DFT results

Crystal, Symmetry, Case, Theory, Remark, Result, experiment
Se5 Th2, Pbcn, using the r²SCAN-relaxed structure, PBE0, -, calculated energy gap 1.93 eV, -
Ba1 F4 Mn1, Cmc21, -, r2SCAN0, in its own antiferromagnetic order, total magnetic moment per atom 0.00 Bohr magnetons per atom, -
perovskite NaOsO3, -, -, RPBE, -, enthalpy of formation -1.10 eV atom⁻¹, -
In1 P1, -, -, rev-vdW-DF2, -, calculated energy gap 0.41 eV, "band gap = 1.34 eV (zincblende, 300 K, direct)"
Heusler Pd2ZrSn, -, -, PBEsol, -, enthalpy of formation -0.77 eV atom⁻¹, -
ThO2, Fm-3m, -, revPBE, -, incompressibility 180 GPa, bulk modulus = 193 GPa (298 K)
Ir, -, -, r2SCAN, -, volume per atom 14.2 A^3/atom, volume = 14.15 Å³/atom (diffraction)
matlockite-type BaClF, P4/nmm, -, optB88-vdW, -, C33 67.8 GPa; C44 20.7 GPa; C66 25.7 GPa, "C33 = 65.6 GPa (sound velocities), C44 = 20.4 GPa (sound velocities), C66 = 23.8 GPa (sound velocities)"
AlB2-type MnB2, P6/mmm, -, r2SCANh, -, enthalpy of formation -0.27 eV atom⁻¹, "formation enthalpy = -94.2 kJ/mol, or -0.325 eV/atom (298 K)"
Ruddlesden–Popper Sr3Ti2O7, I4/mmm, -, PBEsol, -, calculated smallest direct gap 2.17 eV, -
cubic BaF2, -, -, vdW-DF-cx, without LO-TO splitting, ω_max(Γ) 242 cm⁻¹, "highest zone-centre phonon = 240.9 cm⁻¹ (fluorite, single crystal, 300 K, Raman spectroscopy)"
rock-salt CrN, Fm-3m, on the r2SCAN structure, G0W0 from r2SCAN, -, calculated energy gap 0.72 eV, -